Task: estimate the optB86b-vdW result for hcp gadolinium (remark: in its own antiferromagnetic order).
Answer: total magnetic moment per atom 0.00 μB per atom
When Gd (P63/mmc) is measured, the saturation moment per atom is 7.6 μB (from low-temperature saturation magnetisation).

Task: estimate the MACE-MPA-0 (a learned potential that was trained on PBE), at its own relaxed structure and not DFT's result for C15 ZrCo2.
Answer: mean atomic volume 13.9 A^3/atom
Experimentally, it has a volume of 13.89 Å³/atom (diffraction).

Task: estimate the DFT (r2SCAN) result for rock-salt rubidium chloride in Fm-3m.
Answer: ε_inf 2.24
As measured, it has an electronic permittivity of 2.19 (rock-salt, square of optical refractive index).

Task: estimate the r2SCAN+D4 result for NdB6 in Pm-3m.
Answer: rigidity modulus μ of the isotropic aggregate 121 GPa, isotropic Young's modulus 298 GPa, polycrystalline Poisson's ratio ν 0.231, elastic constant C11 494 GPa, elastic constant C12 29.8 GPa and elastic constant C13 29.8 GPa
Experiment gives it a C11 of 469 GPa (single crystal, 200 K, ultrasonic) and a C12 of 73 GPa (single crystal, 200 K, ultrasonic).

Q: What does revPBE give for LaTi2Al20 in Fd-3m?
A: The total magnetic moment per atom is 0.00 μB per atom.

Task: estimate the r2SCAN+D3 result for tetragonal Na3SbS4 in P-421c.
Answer: mean atomic volume 22.4 A^3/atom
Experiment gives it a volume of 23.39 Å³/atom (diffraction).

Q: What does vdW-DF2 give for bcc tungsten?
A: The elastic constant C33 is 453 GPa, the elastic constant C44 is 126 GPa and the elastic constant C66 is 126 GPa.
As measured, W (Im-3m) has a C44 of 151.4 GPa (single crystal).

Q: What does optB86b-vdW give for antiperovskite tetrairon nitride?
A: The lattice constant a is 3.759 Å.
Experimentally, Fe4N (Pm-3m) has a = 3.795 Å (antiperovskite, bulk).

Task: estimate the r2SCAN+D3 result for tungsten tetraboride in P6_3/mmc.
Answer: ΔHf -0.26 eV atom⁻¹

Q: What does LAK give for D024 ZrPd3?
A: The mean atomic volume is 17.0 A^3/atom.
Experimentally, ZrPd3 (P63/mmc) has a volume of 15.74 Å³/atom (diffraction).

Q: What does RPBE give for rock-salt SrTe in Fm-3m?
A: The rigidity modulus μ of the isotropic aggregate is 18.7 GPa, the isotropic Young's modulus is 46.1 GPa, the polycrystalline Poisson's ratio ν is 0.235, the elastic constant C11 is 64.6 GPa, the elastic constant C12 is 11.2 GPa and the elastic constant C13 is 11.2 GPa.

Task: estimate the HSE06+D3 result for platinum diarsenide in Pa-3.
Answer: rigidity modulus μ of the isotropic aggregate 112 GPa, isotropic Young's modulus 278 GPa, polycrystalline Poisson's ratio ν 0.242, elastic constant C11 384 GPa, elastic constant C12 77.3 GPa and elastic constant C13 77.3 GPa

Q: What does vdW-DF-cx give for C14 ScMn2?
A: The mean atomic volume is 13.4 A^3/atom.

Q: What does r2SCAN+U give for manganocolumbite (manganese niobate)?
A: The local spin moment on Mn is 4.21 Bohr magnetons.

Q: What does MS2 give for NaCl-type ytterbium monosulfide (remark: the same as without the splitting, since it is a metal in MS2)?
A: The frequency of the highest optical mode at Γ with LO–TO splitting is 242 cm⁻¹.
In experiments on it, the zone-centre LO phonon is 272 cm⁻¹ (300 K).

Task: estimate the r2SCAN0 result for chalcopyrite cadmium germanium arsenide in I-42d.
Answer: calculated lowest direct bandgap 1.36 eV
In the lab, CdGeAs2 (I-42d) shows a band gap of 0.57 eV.

Task: estimate the PBE0 result for YAG (Y3Al5O12) in Ia-3d (on the r2SCAN structure).
Answer: calculated bandgap energy 7.01 eV
Experimentally, it has an optical gap of 6.2 eV (garnet, approximate, ultraviolet absorption).

Task: estimate the r2SCAN0 result for enargite-type copper thiophosphate.
Answer: calculated lowest direct bandgap 3.54 eV

Task: estimate the G0W0@r2SCAN result for Ba2B6O9(OH)4 in P21 (on the r2SCAN structure).
Answer: calculated bandgap energy 8.69 eV

Q: What does B3LYP give for YIG garnet?
A: The ε_inf is 4.86.
Measurements on it find an electronic permittivity of 4.84 (garnet).

Task: estimate the DFT-PBE result for cubic perovskite potassium zinc fluoride.
Answer: lattice constant a 4.127 Å
Measurements on it find a = 4.056 Å (cubic perovskite).

Task: estimate the B3LYP result for trirutile nickel tantalate.
Answer: calculated bandgap energy 4.63 eV

Q: What does LAK give for nickel phosphorus trisulfide in C2/m?
A: The ΔHf is -0.48 eV atom⁻¹.

Task: estimate the LAK result for α-bismuth.
Answer: longitudinal velocity of sound 1.96 km/s, shear-wave speed 1.03 km/s and θ_Debye 89.9 K
When it is measured, the longitudinal speed of sound is 2.18 km/s (polycrystal, 293 K), the transverse speed of sound is 1140 m/s (α-As type) and the Debye temperature is 119 K (0 K).

Q: What does SCAN give for monoclinic lead chromate?
A: The lattice constant a is 6.793 Å, the unit-cell parameter b is 7.415 Å, the cell length c is 8.737 Å and the β is 127.37 degrees.
Experiment gives PbCrO4 (P21/c) b = 7.406 Å (4.5 K, time-of-flight neutron powder diffraction, on the paper's own axes).

Task: estimate the DFT-PBE result for Nb3Au in Pm-3n.
Answer: ΔHf -0.11 eV atom⁻¹

Q: What does HSEsol give for molybdenum borocarbide in Cmcm?
A: The rigidity modulus μ of the isotropic aggregate is 223 GPa, the isotropic Young's modulus is 557 GPa, the polycrystalline Poisson's ratio ν is 0.249, the elastic constant C11 is 626 GPa, the elastic constant C12 is 232 GPa and the elastic constant C13 is 243 GPa.
Measurements on it find a Young's modulus of 460 GPa (orthorhombic).

Task: estimate the revPBE+D3 result for rock-salt CaTe in Fm-3m.
Answer: lattice constant a 6.265 Å
As measured, it has a = 6.34 Å (rock-salt, 298 K).

Q: What does revPBE give for BaY2CuO5 in Pnma?
A: The local spin moment on Cu is 0.55 Bohr magnetons.
Experimentally, it has an ordered moment of 0.55 μB (orthorhombic Pnma, for Cu, neutron diffraction).

Task: estimate the HSE06+D3 result for sillenite-type Bi12TiO20.
Answer: lattice constant a 10.058 Å
Experiment gives Bi12TiO20 (I23) a = 10.175 Å.

Task: estimate the DFT (r2SCAN) result for zircon (ZrSiO4).
Answer: mean atomic volume 10.9 A^3/atom
Experimentally, it has a volume of 10.94 Å³/atom (diffraction).

Task: estimate the DFT-PBE result for B33 ZrPd.
Answer: ΔHf -0.66 eV atom⁻¹
Experiment gives ZrPd (Cm) a formation enthalpy of -122.6 kJ/mol (high-temperature mixing calorimetry at 1400 K).